Computed values

1. LaCuSn (P6_3mc, #186), same cell size and shape as LaAuSn: DFT-r2SCAN (remark: without LO-TO splitting) highest phonon wavenumber at q = 0 (without LO–TO splitting) 141 cm^-1
2. Se (P2_1, #4): DFT (LDA) (remark: without LO-TO splitting) highest phonon wavenumber at q = 0 (without LO–TO splitting) 242 cm^-1; vs lab value: Se (trigonal, P3121): highest zone-centre phonon = 29.5 meV, or 238 cm⁻¹ (A1 mode, Raman)
3. Sn2Si3C3 (Pm, #6), (100)-plane biaxial strain: -0.5%: PET-MAD-S 1.6 (machine-learned potential) (remark: without LO-TO splitting) highest phonon wavenumber at q = 0 (without LO–TO splitting) 1073 cm^-1
4. GeO (Imm2), at 1 GPa: DFT (LDA) (remark: without LO-TO splitting) highest phonon wavenumber at q = 0 (without LO–TO splitting) 593 cm^-1
5. ordered ZrCuGe0.5Si0.5Sb (P-4m2, #115): PET-MAD-S 1.6 (machine-learned potential) (remark: without LO-TO splitting) highest phonon wavenumber at q = 0 (without LO–TO splitting) 289 cm^-1
6. Mg5O2Te3 (I-4m2, #119): r2SCAN+D4 (remark: without LO-TO splitting) highest phonon wavenumber at q = 0 (without LO–TO splitting) 477 cm^-1
7. purple gold (AuAl2), (001)-plane biaxial strain: +1.2%: DFT-HSE06 (remark: without LO-TO splitting) highest phonon wavenumber at q = 0 (without LO–TO splitting) 272 cm^-1
8. BaIn2P2 (P63/mmc): DFT-r2SCAN (remark: without LO-TO splitting) highest phonon wavenumber at q = 0 (without LO–TO splitting) 271 cm^-1
9. SrIrRhO6 (P312, #149): MACE-MPA-0 (machine-learned potential) (remark: without LO-TO splitting) highest phonon wavenumber at q = 0 (without LO–TO splitting) 598 cm^-1
10. ordered HgBeS0.5Se1.5 (P3m1, #156): PET-OMAD-S (machine-learned potential) (remark: without LO-TO splitting) highest phonon wavenumber at q = 0 (without LO–TO splitting) 599 cm^-1
11. Nb2VMoC4 (R3m, #160): SevenNet-l3i5 (machine-learned potential) (remark: without LO-TO splitting) highest phonon wavenumber at q = 0 (without LO–TO splitting) 669 cm^-1
12. Pb3Ge2S2Se3 (R3m, #160): PET-OMat-S (machine-learned potential) (remark: without LO-TO splitting) highest phonon wavenumber at q = 0 (without LO–TO splitting) 234 cm^-1
13. Pt3In4 (R-3m, #166): DFT-PBEsol (remark: without LO-TO splitting) highest phonon wavenumber at q = 0 (without LO–TO splitting) 168 cm^-1
14. Rb2KPdCl5F (Cm): SevenNet-l3i5 (machine-learned potential) (remark: without LO-TO splitting) highest phonon wavenumber at q = 0 (without LO–TO splitting) 412 cm^-1
15. Lu2InGaN4 (Amm2): PET-MAD-S 1.6+D3(BJ) (machine-learned potential) (remark: without LO-TO splitting) highest phonon wavenumber at q = 0 (without LO–TO splitting) 619 cm^-1
16. Ra2AsI (R-3m, #166): DFT-PBEsol (remark: without LO-TO splitting) highest phonon wavenumber at q = 0 (without LO–TO splitting) 127 cm^-1
17. TiS (P-6m2, #187): rVV10 (remark: without LO-TO splitting) highest phonon wavenumber at q = 0 (without LO–TO splitting) 357 cm^-1
18. Sr3Al2As3P (C2, #5), under uniaxial strain of +1.2% in the [100] direction: DFT-r2SCAN (remark: without LO-TO splitting) highest phonon wavenumber at q = 0 (without LO–TO splitting) 389 cm^-1
19. RhSn2 (Fm-3m, #225), (001)-plane biaxial strain: -2%: DFT-HSE06 (remark: without LO-TO splitting) highest phonon wavenumber at q = 0 (without LO–TO splitting) 175 cm^-1
20. Au3NbSe4 (P-43m): DFT-PBEsol (remark: without LO-TO splitting) highest phonon wavenumber at q = 0 (without LO–TO splitting) 266 cm^-1
21. MgScZr2 (Pmm2, #25): DFT-PBEsol (remark: without LO-TO splitting) highest phonon wavenumber at q = 0 (without LO–TO splitting) 238 cm^-1
22. ordered SrGe2Te2.5S0.5 (C2/m, #12): DFT-HSE06 (remark: without LO-TO splitting) highest phonon wavenumber at q = 0 (without LO–TO splitting) 281 cm^-1
23. MgCd2STe2 (Cm): DFT-r2SCAN (remark: without LO-TO splitting) highest phonon wavenumber at q = 0 (without LO–TO splitting) 339 cm^-1
24. 1T-HfS2, (0001)-plane biaxial strain: +0.75%: r2SCAN+D3(BJ) (remark: without LO-TO splitting) highest phonon wavenumber at q = 0 (without LO–TO splitting) 335 cm^-1; vs lab value: unstrained HfS2 (P-3m1): highest zone-centre phonon = 338 cm⁻¹ (Raman at room temperature)